DFT results

compound	space group	system	functional	remark	result	experiment
HgY	Pm-3m	-	PBEsol	without LO-TO splitting	highest optical phonon frequency at Γ 101 1/cm	-
LiAu2Sn	Fm-3m	-	r2SCAN+rVV10	-	ΔEf -0.34 eV/atom	-
CaMg2Cu4	I4/mmm	-	r2SCAN	-	ΔEf -0.05 eV/atom	-
ordered SrAg2GaSn0.5Si0.5	C2	-	rev-vdW-DF2	-	N(E) within ~0.4 eV of EF 0.407 states/eV per atom	-
InGa5BAs7	R3m	uniaxial strain ∥ [0001]: -1.5%	HISS	-	average volume per atom 21.7 Å³ per atom	-
Ag2SrCdCl6	R3	-	PBEsol	without LO-TO splitting	highest optical phonon frequency at Γ 243 1/cm	-
Hf2ZrS4Te2	P3m1	-	SCAN+rVV10	-	N(E) within ~0.2 eV of EF 0.229 states/eV per atom	-
ordered IrPTe0.25Se0.75	R3	-	PBEsol	-	compression modulus 188 GPa	-
WO3 (tungsten trioxide)	Pbcm	-	PBEsol	-	average volume per atom 13.9 Å³ per atom	WO3 (P21/c): volume = 13.24 Å³/atom (diffraction)
La3Zn2Ga	P4/mmm	-	optB88-vdW	doubtful: it includes the strain energy of another functional's geometry	ΔEf -0.43 eV/atom	-
W3Nb	Cmcm	-	r2SCAN+D3(BJ)-ATM+SOC	-	N(E) within ~0.2 eV of EF 0.310 states/eV per atom	-
SrCO3 (strontium carbonate)	Imm2	with the lattice vectors of BaCO3	rMS-RPBEl	-	calculated electronic band gap 4.49 eV	-
Mg2Pb3S3Se2	R-3m	ε_biax = +2% in the (10-10) plane, all other strains zero	HSE06	without LO-TO splitting	highest optical phonon frequency at Γ 295 1/cm	-
Li2Ba2ZrSe4S	Cm	-	optB88-vdW	doubtful: it includes the strain energy of another functional's geometry	ΔEf -1.76 eV/atom	-
TiRuRhMg	F-43m	-	HSE06	-	calculated electronic band gap 0.00 eV	-
AlB2-type CrB2	P6/mmm	+2.25% biaxial strain in the (11-20) plane	PBEsol	-	average volume per atom 7.6 Å³ per atom	unstrained CrB2 (P6/mmm): volume = 7.82 Å³/atom (diffraction)